Computed values

Within r2SCAN, GdRuSi (P4/nmm, #129) is found to have a mean atoms-in-molecules (AIM) charge on Gd of 1.39 e, a mean atoms-in-molecules (AIM) charge on Ru of -1.05 e and a mean atoms-in-molecules (AIM) charge on Si of -0.34 e.
La$_{12}$Co$_5$Pd (C2/m, #12) was studied in r2SCAN+rVV10, where its V/N equals 30.4 Å3/atom.
Within r2SCAN shifted to the HSE06 gap, monoclinic NiP$_2$ is found to have a calculated absorption threshold measured from the band-gap energy of 0.29 eV, a threshold energy for direct absorption of 10 per micrometer of 1.56 eV, a direct optical absorption coefficient α at λ = 589 nm of 22 per μm and an ideal solar cell efficiency for a 0.5 μm thick absorber with direct absorption only of 24.2 %.
NaLa(SO4)2·H2O (P3121) was studied in r2SCAN, where its E above hull equals 0.0 meV/atom, its cohesive energy (E$_{coh}$) equals 4.76 eV per atom and its crystal density equals 3.30 g/cm³.
Within r2SCAN+rVV10, BaInP (P3m1) is found to have an energy separation between the two highest valence bands of 1.56 eV.
Li3AlF6 (Pna21) was studied in r2SCAN, where its DOS effective mass m$_d$* of the conduction band equals 0.70 m_0, its conduction band effective density of states N$_c$ at 300 K equals 1.5e+19 cm^-3, its spacing of the two lowest CBs equals 1.23 eV, its effective mass of a hole (m*$_h$) equals 7.5 m_0, its density-of-states mass m$_d$* for holes equals 7.0 m_0 and its N$_v$ at 300 K equals 4.7e+20 cm^-3.
BaTmCo$_4$O$_7$ (P1, #1) was studied in r2SCAN+U, where its N$_v$ at 300 K equals 2.6e+20 cm^-3, its spacing between the uppermost valence band and the next one of like spin equals 0.06 eV and its energy separation between the spin-up and spin-down valence-band maxima equals 0.05 eV.
Within r2SCAN, YTaO$_4$ (P2$_1$/c, #14) is found to have an E above hull of 83 meV/atom, a cohesive energy (E$_{coh}$) of 7.39 eV per atom, a crystal density of 7.06 g/cm³ and an E$_{form}$ (SOC) of -3.478 eV per atom. In the lab, YTaO4 (M' monoclinic, P2/c) shows a formation enthalpy of -3.571 eV/atom (powder, 298 K, oxide melt solution calorimetry with literature oxide enthalpies). In the lab, YTaO4 (phase not stated) shows a density of 7.5 g/cm³ (Nb-activated phosphor).
Sc$_2$ZrSnC (P4/mmm, #123) was studied in r2SCAN, where its first-neighbor distance r(Sc–C) equals 2.26 angstrom, its first-neighbor distance r(Zr–C) equals 2.28 angstrom and its first-neighbor distance r(Zr–Sn) equals 3.19 angstrom.
Within r2SCAN, Ta$_3$Co$_8$Al (P3m1, #156) is found to have a per-atom electron population of the occupied Ta(5d) states of 4.2, a normalized first moment of the occupied Ta 5d projected density of states about E$_F$ of -2.66 eV, a per-atom electron population of the occupied Co(3d) states of 7.8, a normalized first moment of the occupied Co 3d projected density of states about E$_F$ of -2.80 eV, a per-atom electron population of the occupied Al(3p) states of 2.6 and a normalized first moment of the occupied Al 3p projected density of states about E$_F$ of -4.04 eV.
NaLaCd$_2$O$_4$ (I4/mmm, #139) was studied in r2SCAN shifted to the HSE06 gap, where its RI (long-wavelength limit) equals 2.10, its ε$_{inf}$ equals 4.42, its refractive index n (λ = 589 nm) equals 2.20, its zero-frequency electronic birefringence Δn(0) equals 0.004, its birefringence Δn at 589 nm equals 0.015 and its threshold energy for direct absorption of 1 per micrometer equals 2.69 eV.
Y3PdPt2In3 (P-62m) was studied in r2SCAN, where its ρλ figure of merit along the worst transport axis equals 23.7 ×10⁻¹⁶ Ω m².
Within r2SCAN+rVV10, C$_{13}$H$_{10}$N$_2$O$_6$S (P$\bar{1}$, #2) is found to have a mean atoms-in-molecules (AIM) charge on C of 0.16 e, a mean atoms-in-molecules (AIM) charge on H of 0.20 e, a mean atoms-in-molecules (AIM) charge on O of -1.03 e, a mean atoms-in-molecules (AIM) charge on N of -0.54 e and a mean atoms-in-molecules (AIM) charge on S of 3.20 e.
Within r2SCAN, LiSbTe3O12 (P2) is found to have a calculated band gap E$_g$ of 2.36 eV.
Within r2SCAN+rVV10, CoRhTe$_4$ (P2/m, #10) is found to have a spectral reflectance R(λ) at 450 nm of 54 %, a spectral reflectance R(λ) at 550 nm of 55 %, a spectral reflectance R(λ) at 633 nm of 51 % and a spectral reflectance R(λ) at 650 nm of 51 %.
Within r2SCAN, CaScRh (P4/nmm) is found to have a reflectance trough wavelength of 570 nm and a reflectivity at the bottom of the spectral dip of 35 %.